Computed values

Crystal	Symmetry	Case	Theory	Remark	Result	expt.
GeSi13	Cm	-	WC	doubtful	effective mass of electrons 0.26 mₑ	-
CaPb2Br6	R-3m, no. 166	-	DFT (LDA)	doubtful: it includes the strain energy of another functional's geometry	ΔEf -1.54 eV atom⁻¹	-
Zr2TiCrS8	P-3m1, no. 164	-	PET-OMat-S (machine-learned potential)	doubtful: it includes the strain energy of another functional's geometry	ΔEf -1.19 eV atom⁻¹	-
MgZn5S4Se2	P3m1	at 3 GPa	hybrid DFT (HSE06)	-	calculated VBM–CBM gap 2.89 eV	-
Ca2ScTaO6	P4/mmm, no. 123	-	DFT (PBEsol)	-	ΔEf -3.15 eV atom⁻¹	-
ScTiHf2Pd12	I4/mmm	-0.5% uniaxial strain along [100]	SevenNet-0 (machine-learned potential)	-	total energy per atom referenced to zero strain 0.157 meV atom⁻¹; stress along the uniaxial loading direction (positive for tension) -0.639 GPa	-
Ta4C3P	R-3m	-	DFT (PBEsol)	-	elastic stiffness c33 454.4 GPa; elastic stiffness c44 116.0 GPa; Voigt-Reuss-Hill Poisson ratio ν_VRH 0.294; speed of sound (longitudinal, polycrystalline) 5.904 km/s; S-wave velocity of the polycrystalline material 3.188 km/s; elastic Debye temperature θD 460.9 K	-
Nb2GaC MAX phase	-	under uniaxial strain of +2.4% in the [11-20] direction, other dimensions fixed	DFT (r2SCAN)	-	density of states within about 0.2 eV of the Fermi energy 0.438 states/eV per atom; total energy per atom referenced to zero strain 7.985 meV atom⁻¹; stress along the uniaxial loading direction (positive for tension) 7.173 GPa	-
V5Cr3	P4/mmm	+2% uniaxial strain along [110]	DFT (PBEsol)	-	cell volume per atom 12.2 A^3/atom	-
LaRuAuGa2	P4/nmm, no. 129	-	HSEsol	-	cell volume per atom 19.5 A^3/atom	-
Hf5Ni3	P4/mmm	on the lattice of Ti5Ni3	DFT (PBEsol)	-	calculated VBM–CBM gap 0.00 eV	-
Ba4Ga3Si	Pmm2, no. 25	-	MACE-MPA-0 (machine-learned potential)	-	cell volume per atom 35.0 A^3/atom	-
Ta5Al	Cmmm, no. 65	-	SCAN	-	density of states within about 0.2 eV of the Fermi energy 0.920 states/eV per atom	-
Nb3Ru4In	R-3m, no. 166	(0001)-plane biaxial strain: -0.75%	HSE12s	-	cell volume per atom 15.4 A^3/atom	-
Zr7W6O30	P3	-	BLYP	-	density of states within about 0.4 eV of the Fermi energy 0.196 states/eV per atom	-
YSn3	I4/mmm, no. 139	-	SCAN	-	density of states within about 0.4 eV of the Fermi energy 0.436 states/eV per atom	-
TiP2O6F2	P-3m1	-	SevenNet-0+D3(BJ) (machine-learned potential)	-	lowest optical phonon frequency at Γ (imaginary shown as negative) -39.64 1/cm	-
4Hb-TaS2	-	-	r2SCAN+D3(BJ)	-	cell volume per atom 19.2 A^3/atom	TaS2 (Fmm2): volume = 35.06 Å³/atom (diffraction)
Ba3SrNb2O9	P-3m1, no. 164	-	DFT (LDA)	-	calculated VBM–CBM gap 2.84 eV	-
BaP3	P21/c, no. 14	-	DFT (r2SCAN)	-	optical transition energy (median) 4.299 eV	-
Rh2CoIn	I4/mmm, no. 139	-	SevenNet-l3i5 (machine-learned potential)	doubtful: it relaxed to a cell whose proportions differ from the given one's by over 8%	incompressibility 154 GPa	-
Na2BePbP2	P3m1, no. 156	(0001)-plane biaxial strain: -3%	DFT (PBEsol)	-	total energy per atom referenced to zero strain 17.70 meV atom⁻¹; mean in-plane stress (negative in compression) -4.394 GPa	-
HfVPt2Se8	P2/m, no. 10	spin-unpolarized	rVV10	-	cell volume per atom 23.0 A^3/atom	-
CaPtP6	C2/m, no. 12	-	DFT (r2SCAN)	-	cell volume per atom 20.8 A^3/atom	-